Calculated properties

Within r2SCAN, a neutral Mg vacancy (11-fold site) in SrMg6Au4 in P-6m2 (33-atom cell, from the pure elements) is found to have a defect formation energy of 1.51 eV. Within r²SCAN+rVV10, tetragonal BaCa2LaNi in P4/mmm is found to have a density of states N(E) averaged over approximately EF ± 0.4 eV of 0.884 states/eV per atom. A neutral antimony monovacancy in orthorhombic Hf5Co2Sb in Fmmm (relative to the pure elements, supercell of 32 atoms) was studied in HSE06 (remark: doubtful: it includes the strain energy of another functional's geometry), where its defect formation energy equals 3.97 eV. The (110) face of tetragonal Pb3SnS2Se2 in P4/mmm (film 8.9 angstroms in thickness) was studied in r2SCAN, where its theoretical direct gap Eg,dir equals 0.796 eV. A neutral scandium monovacancy (next to 3 As and 3 Te) in triclinic Sc6GeAs2Te3 in P-1 (36-atom supercell) was studied in PBEsol, where its density of states N(E) averaged over approximately EF ± 0.4 eV equals 0.298 states/eV per atom. Neutral palladium on the indium site in hexagonal Mg3Rh2PdIn3 in P-62m (relative to the pure elements, supercell of 27 atoms) was studied in HSE06 (remark: doubtful: it includes the strain energy of another functional's geometry), where its defect formation energy equals -0.04 eV. Within HISS, the (11-20) face of trigonal Ta3Cu2Al3 in P3m1 (film 10.9 angstroms in thickness) is found to have a density of states N(E) averaged over approximately EF ± 0.2 eV of 0.334 states/eV per atom. ε1-Cu3Ge in Pmmn was studied in r²SCAN+SOC, where its density of states N(E) averaged over approximately EF ± 0.2 eV equals 0.265 states/eV per atom. Within PBEsol, neutral zirconium on the zinc site in tetragonal Sc2ZrZn in P4/mmm (32-atom supercell) is found to have a density of states N(E) averaged over approximately EF ± 0.4 eV of 1.199 states/eV per atom. Within PBEsol, tetragonal HfO2 in P42/nmc is found to have a mean atomic volume of 10.9 Å^3/atom. In the lab, HfO2 (P21/c) shows a volume of 11.53 Å³/atom (diffraction). Within r2SCAN, neutral antimony on the sulfur site in cubic Pd3Sb2S2 in I213 (28-atom supercell) (remark: doubtful) is found to have an avg. 1NN radial relaxation around the defect (+ outward, − inward) of 0.045 Å. Within PBEsol, the (010) face of monoclinic Ca3Ni2Ga3 in C2/m (film 6.1 angstroms in thickness) is found to have a γ_surf of 1.28 J/m2. Within r2SCAN, YZr5N6 in C2/m is found to have a density of states N(E) averaged over approximately EF ± 0.4 eV of 0.300 states/eV per atom. RbKFe2Se4 in C2 was studied in B1WC, where its theoretical widest band gap in the vicinity of the Fermi level equals 1.919 eV, its theoretical electronic gap between occupied and empty levels equals 1.919 eV and its largest local magnetic moment (spin contribution) equals 3.457 Bohr magnetons. Within r2SCAN, P substituting for Sb (site 5 of 5) in Ga8As3Sb5 in P1 (1 in 10) is found to have a density of states N(E) averaged over approximately EF ± 0.4 eV of 0.036 states/eV per atom. A neutral chlorine monovacancy in a sheet of AlOCl (24-atom supercell) was studied in HLE17, where its theoretical electronic gap between occupied and empty levels equals 2.633 eV. Within r2SCAN, a neutral Si interstitial in Zr2IrPt3Si4 in P-4m2 (40-atom cell) is found to have a maximum atomic displacement in the host lattice of 1.119 Å. A two-dimensional structure of 3R-WS2 in R3m (1-layer slab) was studied in r²SCAN+rVV10 (remark: doubtful: it includes the strain energy of another functional's geometry), where its heat of formation equals -0.90 eV/atom. The (010) face of monoclinic Ag2AlTe3 in Cc (film 6.6 angstroms in thickness) was studied in r2SCAN, where its γ_surf equals 0.37 J/m2. Within TASK, orthorhombic RbLiH2Cl4 in I222 is found to have a hole effective mass mh* harmonically averaged over directions of 2.028 m0. Within PBEsol, silver on the bismuth site (site 1 of 2) in rhombohedral BaBiO3 (25% Ag doping) is found to have a theoretical widest band gap in the vicinity of the Fermi level of 0.693 eV and a theoretical electronic gap between occupied and empty levels of 0.000 eV. Mercury on the gallium site in rhombohedral Ca4Ag2InGa in R-3m (substitution level 1/4) was studied in r2SCAN, where its density of states N(E) averaged over approximately EF ± 0.4 eV equals 0.587 states/eV per atom. The (110) face of tetragonal Ti5Ru4Pd in P4/mmm (film 8.7 angstroms in thickness) was studied in HSE06, where its density of states N(E) averaged over approximately EF ± 0.2 eV equals 0.400 states/eV per atom. tetragonal TiNbTe in P4/nmm was studied in vdW-DF-cx, where its density of states N(E) averaged over approximately EF ± 0.4 eV equals 0.763 states/eV per atom. The (100) surface of HfZrAg in P4/nmm (6.2 Å film) was studied in HSE06, where its density of states N(E) averaged over approximately EF ± 0.2 eV equals 0.685 states/eV per atom. Within r²SCAN+rVV10, the (100) face of tetragonal Nb8Ni in I4/mmm (film 19.1 angstroms in thickness) is found to have a γ_surf of 2.92 J/m2. Within PET-MAD-S 1.6 (machine-learned potential), Ca2LaGa6 in P6/mmm (remark: without LO-TO splitting) is found to have a highest optical phonon frequency at Γ of 233 cm^-1. Within PBEsol, the (11-20) face of trigonal PtPd2Te3Se3 in P3m1 (film 7.8 angstroms in thickness) is found to have a vacuum work function of 4.85 eV. Neutral oxygen at an interstitial site in tetragonal SnGe2Si13 in P-42m (32-atom supercell) was studied in PBEsol, where its maximum atomic displacement in the host lattice equals 0.388 Å. Neutral bismuth on the arsenic site in trigonal HgBiAs in P3m1 (relative to the pure elements, supercell of 27 atoms) was studied in HSE06 (remark: doubtful: it includes the strain energy of another functional's geometry), where its defect formation energy equals 0.07 eV. Within AM05, TaSi2 in P3112 is found to have a density of states N(E) averaged over approximately EF ± 0.4 eV of 0.303 states/eV per atom. Zirconium on the indium site in InAs (substitution level 1/27) was studied in HSE06, where its theoretical widest band gap in the vicinity of the Fermi level equals 0.537 eV and its theoretical electronic gap between occupied and empty levels equals 0.000 eV. When undoped InAs (sphalerite, F-43m) is measured, the band gap is 0.36 eV (at Γ).